| Crystal | Space group | Method | Volume [Å^3/atom] | experiment |
|---|---|---|---|---|
| K3Cd2RhO6 | C2/m | r²SCAN | 14 | - |
| NaLi2CoH6 | P-3m1 | r²SCAN | 10 | - |
| Sr2Pt3AgGa4 | P-4m2 | r²SCAN | 20 | - |
| Ti$_{2}$GeSi | P2$_{1}$/m | r²SCAN | 15 | - |
| LiSb$_{3}$O$_{4}$I$_{2}$ | Amm2 | r²SCAN | 20 | - |
| K3Tm2SbTe6 | C2/m | r²SCAN+rVV10 | 34 | - |
| NbRh | Pmma | r²SCAN | 16 | NbRh (P4/mmm): volume = 15.38 Å³/atom (diffraction) |
| Ag$_{2}$MnFe$_{2}$(PO$_{4}$)$_{3}$ | C2/c | r²SCAN+U | 11 | - |
| Ti$_{3}$C$_{2}$Sb | P6$_{3}$/mmc | r²SCAN | 13 | - |
| CsRb2CrF6 | P-1 | r²SCAN+U | 20 | - |
| Sr$_{3}$Cu$_{2}$RuO$_{9}$ | P$\bar{3}$m1 | r²SCAN+U | 12 | - |
| V$_{5}$O$_{6}$(BO$_{3}$) | Cmc2$_{1}$ | r²SCAN+U | 13 | - |